We ran PET-OMat-S (machine-learned potential) on Bi2ScAlO6 (R-3, rhombohedral) and found that its atomic volume is 13 Å^3/atom.

When ZnAlBO4 (I-4) (at 4 GPa) is calculated with PET-MAD-S 1.6 (machine-learned potential), the atomic volume is 10 Å^3/atom.

We ran r2SCAN-L on LuZr2N3 (I4/mmm, tetragonal) and found that its atomic volume is 12 Å^3/atom.

When Ti3Ta3C4Si2 (P3m1, trigonal) is calculated with r2SCAN, the atomic volume is 12 Å^3/atom.

When ordered CdS0.25Se0.5Te0.25 (R3m, rhombohedral) is calculated with r2SCAN+SOC, the atomic volume is 29 Å^3/atom.

When Mg2SSe (R-3m) (-1% biaxial strain in the (0001) plane) is calculated with HSE06, the atomic volume is 19 Å^3/atom.

When zinc-blende ZnS (F-43m, cubic) is calculated with PBEsol, the atomic volume is 19 Å^3/atom. As measured, it has a volume of 19.09 Å³/atom (diffraction).

We ran PBEsol on Cu2HgGeTe2SSe (Cm, monoclinic) (under uniaxial strain of +2.4% in the [001] direction) and found that its atomic volume is 25 Å^3/atom.